{"formula": "rutile SnO2", "case": "temperature: 300", "xc": "Boltzmann equation in the hybrid HSE06", "Tr(κph)/3 at 300 K at the HSE06 level [W/m-K]": 46.8, "κL along the lowest-κ direction at 300 K (HSE06, BTE) [W/m-K]": 39.72, "κL anisotropy (max/min) at 300 K from the HSE06 phonon BTE": 1.54, "avg. phonon linewidth/frequency (300 K, BTE, HSE06) [%]": 0.69, "coherence (tunnelling) conductivity normalised to total κL at 300 K (HSE06 + BTE) [%]": 0.36, "experiment": "thermal conductivity 30.3 W/(m K) (ceramic, 311 K, 98% SnO2, bulk density 6.62 g/cm3)"}
{"formula": "ZrZn3", "sg": "Pm-3m", "xc": "PBEsol", "E_form [eV per atom]": -0.27}
{"formula": "AlTi2AsO8", "sg": "C222", "case": "(101) surface", "xc": "r²SCAN", "ionization potential [eV]": 7.42}
{"formula": "ordered Ta0.75Nb0.25S2", "sg": "Imm2", "xc": "vdW-DF-cx", "V/N [Å³ per atom]": 18.7}
{"formula": "rock-salt SrTe", "xc": "AMSET without the carriers' screening of phonons (r2SCAN's bands fitted to HSE06's, with spin-orbit coupling)", "n-type carrier mobility at 900 K computed with AMSET [cm2/V·s]": 12, "peak n-type thermoelectric power factor S²σ at 900 K from AMSET [μW/(cm K²)]": 13.3, "S (AMSET, ne = 10¹⁹ cm⁻³, T = 900 K) [μV K⁻¹]": -430, "zT_max (n-type, 900 K, assumed κ_lat)": 0.71, "AMSET electron mobility along the second-best axis at 900 K [cm2/V·s]": 12, "polar optical phonon scattering rate of electrons in the pure crystal at 900 K [per ps]": 374.3}
{"formula": "La3Sc2Al3O12", "sg": "Ia-3d", "case": "(110) surface", "xc": "r²SCAN", "ionization potential [eV]": 4.47}
{"formula": "Nb2CuZn3Ga2", "sg": "Fmmm", "xc": "r²SCAN", "shear modulus G [GPa]": 87, "tensile modulus [GPa]": 217}
{"formula": "LaB3O6", "sg": "R3", "xc": "HSEsol", "theoretical smallest valence-to-conduction band separation at the same k-point [eV]": 7.34, "density ρ [g cm⁻³]": 5.23, "E_compound − E_competing phases [meV/atom]": 23, "experiment": "LaB3O6 (C2/c): density 4.219 g/cm³ (single crystal, calculated from X-ray cell)"}
{"formula": "Na2TlW2Mo2O12", "sg": "P42/nnm", "xc": "r²SCAN", "E_form [eV per atom]": -2.10}
{"formula": "Sc4AlP5", "sg": "I4/m", "xc": "Meep, on r2SCAN", "wire grid polarizer contrast ratio at 365 nm [dB]": 30.4, "WGP transmittance at 365 nm [%]": 65}
{"formula": "WTe2", "sg": "P63/mmc", "xc": "HSE06+D3", "V/N [Å³ per atom]": 23.0}
{"formula": "MgB4", "sg": "Pnma", "xc": "r²SCAN", "E_form [eV per atom]": -0.18, "experiment": "formation enthalpy -25.1 kcal/mol (298 K, high-temperature equilibrium)"}
{"formula": "BaTi6O13", "sg": "C2/m", "xc": "r2SCANh", "E_form [eV per atom]": -3.35}
{"formula": "Li2YAg2Te4", "sg": "P-3m1", "xc": "optB86b-vdW", "theoretical electronic band gap [eV]": 0.00}
{"formula": "NiTh2Te6", "sg": "Pm", "xc": "r²SCAN", "E_form [eV per atom]": -0.97}
{"formula": "NaIrSe2", "sg": "Fd-3m", "xc": "r2SCAN+rVV10", "magnetic moment per atom [μ_B/atom]": 0.00}
{"formula": "Ga4BiSb3(101) slab", "sg": "I-42m", "xc": "r²SCAN", "surface formation energy [J m⁻²]": 0.63}
{"formula": "Bi2TeSe2", "sg": "R3m", "xc": "HSE06", "theoretical smallest valence-to-conduction band separation at the same k-point [eV]": 1.02, "experiment": "Bi2TeSe2 (alloy, R-3m): band gap 0.25 eV (ARPES at 10-80 K)"}
{"formula": "Ga2As2H2ICl", "sg": "Pm", "xc": "HSE06+D3", "theoretical smallest valence-to-conduction band separation at the same k-point [eV]": 1.62, "theoretical band gap in the presence of spin-orbit coupling [eV]": 1.51, "density ρ [g cm⁻³]": 4.19, "E_compound − E_competing phases [meV/atom]": 55}
{"formula": "rock-salt SrPo", "case": "temperature: 300, bands: hse06, carriers: electrons, doping: 19", "xc": "AMSET without the carriers' screening of phonons (r2SCAN's bands fitted to HSE06's, with spin-orbit coupling)", "S (AMSET, ne = 10¹⁹ cm⁻³, T = 300 K) [μV K⁻¹]": -276, "peak n-type thermoelectric power factor S²σ at 300 K from AMSET [μW/(cm K²)]": 7.3, "AMSET-calculated best-axis power factor (PF) at 300 K, maximized over electron concentration [μW/(cm K²)]": 7.3, "ratio of the maximum n-type power factor along the best axis to the worst-axis power factor at the same carrier concentration (AMSET, 300 K)": 1.0, "zT_max (n-type, 300 K, assumed κ_lat)": 0.18}
{"formula": "ZnPdIn2Te4", "sg": "I-42m", "xc": "r²SCAN", "shear modulus G [GPa]": 18, "tensile modulus [GPa]": 47}
{"formula": "Cu2BeGeSe4", "sg": "I-4", "xc": "r²SCAN", "V/N [Å³ per atom]": 20.2}
{"formula": "BaBeSi", "sg": "P63/mmc", "xc": "r²SCAN", "magnetic moment per atom [μ_B/atom]": 0.00}
{"formula": "NaAgCu2O4", "sg": "P2/m", "xc": "r2SCAN+U", "V/N [Å³ per atom]": 11.3}
{"formula": "ZrSnN2", "sg": "R3m", "xc": "r²SCAN", "magnetic moment per atom [μ_B/atom]": 0.00}
{"formula": "HgGaGeSi4As3", "sg": "P1", "xc": "r2SCAN+rVV10", "magnetic moment per atom [μ_B/atom]": 0.00}
{"formula": "Ba3MgTe2S3(10-11) slab", "sg": "P63/m", "xc": "r2SCAN+rVV10", "remark": "perhaps lowered by a distortion", "surface formation energy [J m⁻²]": 0.44}
{"formula": "Ba2SiO4", "sg": "I-43d", "xc": "r2SCAN0", "V/N [Å³ per atom]": 16.8, "experiment": "Ba2SiO4 (Pnma): volume 15.84 Å³/atom (diffraction)"}
{"formula": "α-AgAlO2", "xc": "TASK", "theoretical difference between the minimum direct gap and the fundamental gap with the TASK functional [eV]": 1.65}
{"formula": "Y5Sb4Se", "sg": "I4/m", "xc": "r²SCAN", "density ρ [g cm⁻³]": 5.84, "E_compound − E_competing phases [meV/atom]": 0, "cohesion energy [eV per atom]": 4.87, "density of states at the Fermi energy [per eV per atom]": 0.21}
{"formula": "Ir3In3Ge4", "sg": "Im-3m", "case": "(321) surface", "xc": "r²SCAN", "work function [eV]": 4.32}
{"formula": "Zr3O", "sg": "P6322", "xc": "r²SCAN", "E_form [eV per atom]": -1.52}